Simulation summary

formula & symmetry & system & functional & remark & result & experiment \\
\hline
Sr₃Au₂Mg₂P₄ (strontium gold magnesium phosphide) & #164 & using the Sr₃Ag₂Mg₂P₄ cell parameters & PET-OMAD-S (machine-learned potential) & - & lowest optical phonon frequency at Γ (imaginary shown as negative) 46.64 1/cm & - \\
Sr₂NbO₄ (strontium niobium oxide) & #139 & +2% axial strain in the [110] direction & DFT-LDA & - & calculated band gap 0.00 eV & - \\
KC & Immm & - & hybrid DFT (HSE06) & - & cell volume per atom 26.4 Å³ per atom & KC (C2/m): volume 32.07 Å³/atom (diffraction) \\
VCuAs (vanadium copper arsenide) & #129 & - & PBEsol+DMFT & - & largest long-lived d-shell local moment in the paramagnetic state 0.289 μB; max. instantaneous d moment 1.849 μB; quasiparticle mass enhancement 1.271 & - \\
RaCd₂P₂ (radium cadmium phosphide) & #164 & - & DFT (PBEsol) & - & electron effective mass m* 0.07 mₑ & - \\
Cd₂SrTeO₆ & #148 & - & DFT (r2SCAN) & - & lowest optical phonon frequency at Γ (imaginary shown as negative) 80.99 1/cm; average ε∞ 3.911; polarization-averaged long-wavelength refractive index 1.978; birefringence (ne − no) -0.025 & - \\
Sr₃PbSe₄ (strontium lead selenide) & #123 & (001) in-plane biaxial strain of -1% & vdW-DF2 & - & calculated direct band gap 1.441 eV & - \\
intermetallic Ni₃In₂Sn & #155 & - & DFT (PBEsol) & doubtful & mixing energy relative to NiSn and NiIn in the P63/mmc structure -5.277 meV/atom & - \\